{"formula": "Mo4Se5Te3", "sg": "No. 156", "xc": "r2SCAN+rVV10", "remark": "without LO-TO splitting", "maximum zone-center phonon frequency (no LO-TO splitting) [cm⁻¹]": 346}
{"formula": "Al4RhNi", "sg": "No. 97", "xc": "PBEsol", "remark": "without LO-TO splitting", "maximum zone-center phonon frequency (no LO-TO splitting) [cm⁻¹]": 379}
{"formula": "Mn2Ge", "sg": "No. 194", "case": "shear strain of +4.5% between the [0001] and [11-20] directions", "xc": "PBEsol", "remark": "without LO-TO splitting", "maximum zone-center phonon frequency (no LO-TO splitting) [cm⁻¹]": 307}
{"formula": "PbTe", "sg": "P63/mmc", "xc": "PET-OMat-S (machine-learned potential)", "remark": "without LO-TO splitting", "maximum zone-center phonon frequency (no LO-TO splitting) [cm⁻¹]": 100, "lab value": "PbTe (Fm-3m): highest zone-centre phonon 31.69 cm⁻¹ (300 K, zone-centre TO phonon)"}
{"formula": "RbLiTeF6", "sg": "No. 149", "xc": "HISS", "remark": "without LO-TO splitting", "maximum zone-center phonon frequency (no LO-TO splitting) [cm⁻¹]": 543}
{"formula": "C49 TiSi2", "sg": "Cmcm", "xc": "PBEsol", "remark": "without LO-TO splitting", "maximum zone-center phonon frequency (no LO-TO splitting) [cm⁻¹]": 466}
{"formula": "rock-salt MgSe", "sg": "Fm-3m", "case": "-1% uniaxial strain along [111]", "xc": "r2SCAN", "remark": "without LO-TO splitting", "maximum zone-center phonon frequency (no LO-TO splitting) [cm⁻¹]": 187}
{"formula": "RuWO5", "sg": "No. 107", "xc": "PET-OMat-S (machine-learned potential)", "remark": "without LO-TO splitting", "maximum zone-center phonon frequency (no LO-TO splitting) [cm⁻¹]": 925}
{"formula": "ScBiSbInO6", "sg": "No. 146", "xc": "PBEsol", "remark": "without LO-TO splitting", "maximum zone-center phonon frequency (no LO-TO splitting) [cm⁻¹]": 645}
{"formula": "SnSiO4", "sg": "No. 65", "xc": "r2SCAN", "remark": "without LO-TO splitting", "maximum zone-center phonon frequency (no LO-TO splitting) [cm⁻¹]": 859}
{"formula": "NbPtZn", "sg": "No. 63", "xc": "PBEsol", "remark": "without LO-TO splitting", "maximum zone-center phonon frequency (no LO-TO splitting) [cm⁻¹]": 215}
{"formula": "BaSrPt2O6", "sg": "No. 38", "case": "at the lattice parameters of BaCaPt2O6", "xc": "r2SCAN", "remark": "without LO-TO splitting", "maximum zone-center phonon frequency (no LO-TO splitting) [cm⁻¹]": 671}